In the lab, unstrained HfSe2 (1T, P-3m1) shows a smallest direct gap of 2.02 eV (reflectivity).
Q: What does GLLB-SC give for 1T-HfSe2 in P-3m1 (-0.8% biaxial strain in the (0001) plane)?
A: The computed direct band gap is 1.864 eV.

Q: What does DFT-PBE give for KNaVNbO6 in Pmmm (on the lattice of KNaTaNbO6)?
A: The mean nearest-neighbour distance is 2.141 Å and the mean distance between the vanadium site and the 6 closest atoms is 1.968 Å.